Simulation summary

formula & symmetry & measured & method & result \\
\hline
BiSbTe$_2$Se$_2$ & Cm, monoclinic & - & r²SCAN+rVV10 & modulus of rigidity 12 GPa; elastic modulus (E) 32 GPa \\
Nb3Be2Si2 & Immm & - & DFT-r2SCAN & modulus of rigidity 136 GPa; elastic modulus (E) 329 GPa \\
TlAlSe$_3$ & Cc, monoclinic & - & r²SCAN+rVV10 & modulus of rigidity 16 GPa; elastic modulus (E) 40 GPa \\
TiNi$_4$H & P4/mmm, tetragonal & - & DFT-r2SCAN & modulus of rigidity 99 GPa; elastic modulus (E) 258 GPa \\
LaTiTaO$_6$ & P312, trigonal & - & DFT-r2SCAN & modulus of rigidity 58 GPa; elastic modulus (E) 153 GPa \\
Y14N9S5 & R-3m & - & DFT-r2SCAN & modulus of rigidity 94 GPa; elastic modulus (E) 229 GPa \\
LuMoC$_2$ & P6$_3$/mmc, hexagonal & - & DFT-PBEsol & modulus of rigidity 138 GPa; elastic modulus (E) 350 GPa \\
Sc$_8$AsSe$_7$ & Fm-3m, cubic & - & DFT-r2SCAN & modulus of rigidity 46 GPa; elastic modulus (E) 117 GPa \\
KIn3S5 & R32 & - & r²SCAN+rVV10 & modulus of rigidity 13 GPa; elastic modulus (E) 32 GPa \\
Ca$_2$Al$_2$O$_5$ (dicalcium aluminate) & Ima2, orthorhombic & - & DFT-r2SCAN & modulus of rigidity 85 GPa; elastic modulus (E) 217 GPa \\
CsCdSb & P4/nmm, tetragonal & - & r²SCAN+rVV10 & modulus of rigidity 10 GPa; elastic modulus (E) 26 GPa \\
SrGa$_2$Si$_2$As$_2$ & R-3m, rhombohedral & - & r²SCAN+rVV10 & modulus of rigidity 50 GPa; elastic modulus (E) 122 GPa \\
Ba$_3$Gd$_4$O$_9$ & R32, rhombohedral & - & DFT-r2SCAN & modulus of rigidity 44 GPa; elastic modulus (E) 117 GPa \\
CsNaCaI3Br & Cmc21 & - & DFT-r2SCAN & modulus of rigidity 4 GPa; elastic modulus (E) 12 GPa \\
ordered Mg$_{2.75}$Hg$_{0.25}$As$_2$ & Cc, monoclinic & - & r²SCAN+rVV10 & modulus of rigidity 29 GPa; elastic modulus (E) 73 GPa \\
RbV3Mo2O14 & Cm & - & DFT-r2SCAN & modulus of rigidity 22 GPa; elastic modulus (E) 57 GPa \\
Mg$_2$Hg$_2$Te$_3$I$_2$ & P-3m1, trigonal & - & r²SCAN+rVV10 & modulus of rigidity 6 GPa; elastic modulus (E) 17 GPa \\
BaCu$_{14}$O$_8$ & C2/c, monoclinic & - & r²SCAN+U & modulus of rigidity 7 GPa; elastic modulus (E) 21 GPa \\
CaYTe2 & P4/nmm & - & DFT-r2SCAN & modulus of rigidity 29 GPa; elastic modulus (E) 73 GPa \\
alpha-strontium cyanamide & Pnma, orthorhombic & - & DFT-r2SCAN & modulus of rigidity 17 GPa; elastic modulus (E) 47 GPa \\
LiAg$_2$SbSeS$_3$ & Pmn2$_1$, orthorhombic & - & DFT-r2SCAN & modulus of rigidity 12 GPa; elastic modulus (E) 32 GPa \\
VO(SO$_4$) (vanadyl sulfate) & P2$_1$/c, monoclinic & - & DFT-r2SCAN & modulus of rigidity 53 GPa; elastic modulus (E) 119 GPa \\
Cu$_3$TiTa$_3$O$_{11}$ & Cc, monoclinic & - & DFT-r2SCAN & modulus of rigidity 67 GPa; elastic modulus (E) 181 GPa \\
KTlS & Pnma, orthorhombic & - & DFT-PBEsol & modulus of rigidity 9 GPa; elastic modulus (E) 23 GPa \\
D03 Cu$_3$Al & - & - & DFT-r2SCAN & modulus of rigidity 43 GPa \\
ReMn$_2$CuSi$_5$ & Imm2, orthorhombic & - & DFT-r2SCAN & modulus of rigidity 160 GPa; elastic modulus (E) 389 GPa \\
SnSO$_4$ (stannous sulfate) & P-1, triclinic & - & r²SCAN+rVV10 & modulus of rigidity 14 GPa; elastic modulus (E) 37 GPa \\
KMn$_4$GeAs$_2$ & P4/mmm, tetragonal & - & DFT-r2SCAN & modulus of rigidity 22 GPa; elastic modulus (E) 55 GPa \\
AgHgCdInS$_4$ & I-4, tetragonal & - & r²SCAN+rVV10 & modulus of rigidity 14 GPa; elastic modulus (E) 40 GPa \\
KBaTiNbO$_6$ & Pm, monoclinic & - & DFT-r2SCAN & modulus of rigidity 44 GPa; elastic modulus (E) 118 GPa \\
CuO (cupric oxide) & P2$_1$/c, monoclinic & CuO (C2/c): shear modulus = 47 GPa (polycrystal, measured elastic data extrapolated to full density), Young's modulus = 125 GPa (polycrystal, measured elastic data extrapolated to full density) & r²SCAN+U & modulus of rigidity 57 GPa; elastic modulus (E) 150 GPa \\
CaVO$_3$ & P-1, triclinic & - & r²SCAN+U & modulus of rigidity 58 GPa; elastic modulus (E) 153 GPa \\